DFT results

wurtzite GaSb (P63mc), -0.5% biaxial strain in the (0001) plane; PET-OMAD-S+D3(BJ) (machine-learned potential) (remark: without LO-TO splitting); maximum zone-center phonon frequency (no LO-TO splitting): 227 cm⁻¹ [experiment: GaSb (F-43m): highest zone-centre phonon = 226 cm⁻¹ (by Raman scattering, on a bulk sample)]
K2SnTe3 (Cmce); DFT (PBE); unit cell dimension a: 23.39 Å; b: 8.784 Å; cell length c: 8.828 Å; ρ_calc: 4.246 g/cm3; mean nearest-neighbour distance: 3.059 Å; minimum first-shell distance around Sn: 2.772 Å [experiment: a = 23.151, b = 8.628, c = 8.654 Å (170 K, diffraction, on the paper's own axes)]
ordered Sn₀.₅Ge₀.₅S (P4mm, tetragonal); r2SCAN+rVV10; V/N: 23.4 A^3/atom
Zr₂CSn MAX phase, +1.5% (0001) biaxial strain; DFT (PBEsol); V/N: 17.9 A^3/atom
CdSnSSe (P4/mmm, tetragonal), under 4 GPa; DFT-LDA; electronic DOS in a window of about ±0.2 eV centered on the Fermi energy: 0.177 states/eV per atom; ⟨vF⟩: 7.850 10⁵ m/s
GeHf₅N₈ (I4̄, tetragonal); DFT-LDA; ρ_calc: 10.31 g/cm3; mean nearest-neighbour distance: 1.963 Å; unit cell dimension a: 7.309 Å; cell length c: 6.498 Å; mean distance between the hafnium site and the 4 closest atoms: 2.092 Å
BaNaAl₈ (Cmmm, orthorhombic); PET-OMAD-S (machine-learned potential); incompressibility: 48 GPa
ordered Pb₃Hg₀.₅Zn₀.₅Se₄ (P2/m, monoclinic); MACE-MPA-0 (machine-learned potential); lowest optical-branch frequency at the BZ center (negative for an imaginary mode): -50.83 cm⁻¹
Sc₂InN₃ (P3̄m1, trigonal); MACE-MPA-0 (machine-learned potential); C44: 89.11 GPa; Poisson's ratio (Voigt–Reuss–Hill average): 0.244; polycrystalline longitudinal elastic wave velocity vl: 7.486 km s⁻¹; shear sound speed (polycrystalline): 4.354 km s⁻¹; ΘD (elastic): 628.1 K
AuInCr₄S₈ (F4̄3m, cubic), ferromagnetic (001) sheets with alternating magnetization; DFT (PBEsol); ρ_calc: 5.071 g/cm3; mean nearest-neighbour distance: 2.374 Å
tetragonal BaTiO3 (P4mm); MACE-MPA-0 (machine-learned potential); V/N: 13.4 A^3/atom [experiment: volume = 12.85 Å³/atom (diffraction)]
In₃Al₃Sb₃PAs₂ (Cm, monoclinic), under 2 GPa; DFT (PBEsol); longest Al bond length in the first coordination shell: 2.657 Å; (V − V0)/V0: -3.335 %
LiScS₂ (P3m1, trigonal), -1% (0001) biaxial strain; PBE+D3(BJ); V/N: 20.1 A^3/atom
ordered Ge₀.₂₅Si₀.₇₅ (P3m1, trigonal), -1.5% (0001) biaxial strain; GFN1-xTB (tight binding); lowest optical-branch frequency at the BZ center (negative for an imaginary mode): 75.38 cm⁻¹
PbCdH₄ (P4/mmm, tetragonal), under 2 GPa; PET-OMAD-S (machine-learned potential); V/N: 11.7 A^3/atom
ordered Hf₀.₄Ti₀.₆N (C2/m, monoclinic), (001) in-plane biaxial strain of +2%, no out-of-plane cell relaxation; SCAN; electronic DOS in a window of about ±0.2 eV centered on the Fermi energy: 0.419 states/eV per atom